First-principles data

formula, space group, system, theory, remark, top zone-centre optical mode [cm⁻¹], lab value
CsK2ScP2O8, "P-3m1, No. 164", uniaxially strained by +2.4% along [11-20], DFT-PBEsol, without LO-TO splitting, 1139, -
delafossite AgAlO2, R-3m, -, SG4, without LO-TO splitting, 692, "highest zone-centre phonon 711 cm⁻¹ (3-layer polytype, powder, Raman)"
Sr2Au3Ge, "R-3m, No. 166", "(0001) biaxial strain, ε = -1.5%", DFT (r2SCAN), without LO-TO splitting, 157, -
GePb2Te3, "P-3m1, No. 164", under an applied pressure of 2 GPa, PET-OMAD-S (machine-learned potential), without LO-TO splitting, 148, -
ZrSnS4, "P2/m, No. 10", -, rev-vdW-DF2, without LO-TO splitting, 320, -
Zr2AuC, "R-3m, No. 166", -, MACE-MPA-0 (machine-learned potential), without LO-TO splitting, 454, -
Rh3Ag2Sb, "P-3m1, No. 164", "ε_biax = +2.4% in the (0001) plane, all other strains zero", DFT (r2SCAN), without LO-TO splitting, 201, -
Na2HgF5, "P4/mmm, No. 123", -, hybrid DFT (HSE06), without LO-TO splitting, 478, -
barium metavanadate (BaV2O6), "Pbam, No. 55", -, PET-OMat-S+D3(BJ) (machine-learned potential), doubtful: it relaxed to a cell whose proportions differ from the given one's by over 8%; without LO-TO splitting, 911, -
Cr2Zn, "I4/mmm, No. 139", -, DFT (LDA), not the ground state; doubtful; without LO-TO splitting, 309, -
Mg2Cd3SeS4, Cm, -, DFT-PBEsol, without LO-TO splitting, 345, -
ordered In0.25Ga0.5Al0.25Sb, "P-42m, No. 111", -, optB88-vdW, without LO-TO splitting, 288, -